First-principles data

PBE+U predicts that GdNb2Fe10 in Immm has a lattice constant a of 4.760 Å, a lattice constant b of 8.641 Å and a lattice constant c of 8.731 Å.

DFT (PBE) gives rhombohedral ZnWO₃ in No. 167 a density of states within about 0.2 eV of the Fermi level of 0.416 states/eV per atom.

PET-MAD-S 1.6 (machine-learned potential) gives a freestanding sheet of In₆Se₅S (+1% in-plane biaxial strain) an energy relative to the unstrained cell of 1.515 meV/atom and a mean in-plane stress, positive in tension of 0.683 N/m.

DFT (PBEsol) gives rhombohedral IrCoSi₄ in No. 166 (P = 16 GPa) a lattice constant a of 3.750 Å, a lattice constant c of 38.15 Å, a density of 7.796 g/cm³, a mean distance to the nearest neighbour of 2.278 Å and a mean distance from the Ir site to its 8 nearest neighbours of 2.397 Å.

DFT (PBE) predicts that monoclinic Zr₂N₂O in No. 11 has a lowest optical phonon at the zone centre (negative if imaginary) of -41.48 cm⁻¹.

HSE06 hybrid DFT predicts that monoclinic MgZnO₂ in No. 8 (ordered, space group P3m1) has a computed band gap of 3.4 eV. Experimentally, Mg0.5Zn0.5O (alloy) has a band gap of 4.5 eV (film).

DFT (PBEsol) gives rhombohedral RbLiTaNbO₆ in No. 146 (same cell size and shape as KLiTaNbO₆) a shear modulus (Hill average) of 29.22 GPa, a Young's modulus (Hill average) of 77.51 GPa, an elastic constant C11 of 162.2 GPa, an elastic constant C12 of 7.57 GPa and an elastic constant C13 of 31.28 GPa.

MACE-MPA-0 (machine-learned potential) predicts that monoclinic HfGeSiO₆ in No. 3 has a lowest optical phonon at the zone centre (negative if imaginary) of -73.70 cm⁻¹.

MS2 gives CsCl-type RbI (remark: doubtful: the smearing may have much effect on the result) a transverse speed of sound in a polycrystal of 1.227 km/s and an elastic Debye temperature of 116.0 K. Measurements on RbI (Fm-3m) find a transverse speed of sound of 1.198 km/s (298 K). Measurements on RbI (NaCl type, Fm-3m) find a Debye temperature of 115 K.

DFT (PBE) gives hexagonal TaNbMo₂Co₁₂ in No. 187 ((0001) plane strained biaxially by +1%) a strain normal to the (0001) plane of -0.623 %.

PBE+U predicts that ScCoNiO4 in Pmc21 has an energy of formation of -2.1 eV per atom.

GFN1-xTB (tight binding) gives orthorhombic WMo₂ReS₈ in No. 25 (uniaxially strained by +3% along [100]) (remark: doubtful: it relaxed to a cell whose proportions differ from the given one's by over 8%) a density of states within about 0.4 eV of the Fermi level of 0.205 states/eV per atom, an energy relative to the unstrained cell of 5.518 meV/atom and a uniaxial stress, positive in tension of 3.438 GPa.